Simulation summary

## cubic CaF2
GGA-PBEsol results
volume: 13.3 Å³ per atom
experiment: volume = 13.59 Å³/atom (diffraction)

## C54 TiSi2 in Fddd, #70, under uniaxial strain of +2.4% in the [001] direction
GGA-PBEsol results
remark: doubtful
energy relative to the unstrained cell: 9.135 meV/atom

## Sr2CuAgAl4Si2 in C2, #5
HSE results
bulk modulus: 69 GPa

## In3Ga3S3Te2Se in P31m, #157
PET-OMat-S+D3(BJ) (machine-learned potential) results
bulk modulus: 29 GPa

## LaLiSTe in R-3m, #166, (10-10) plane strained biaxially by +1.5%
HSE results
theoretical smallest direct gap: 3.273 eV
energy relative to the unstrained cell: 2.550 meV/atom
mean in-plane stress, positive in tension: 0.969 GPa

## CuAl2-type CuIn2 in I4/mcm, #140
PET-OMat-S (machine-learned potential) results
remark: without LO-TO splitting
highest zone-center phonon: 160 cm⁻¹

## K4AuI2Cl in P2/m, #10
HSE results
theoretical band gap: 3.93 eV

## AgBSe2 in Cc, at 4 GPa
PET-MAD-S 1.6 (machine-learned potential) results
volume: 20.3 Å³ per atom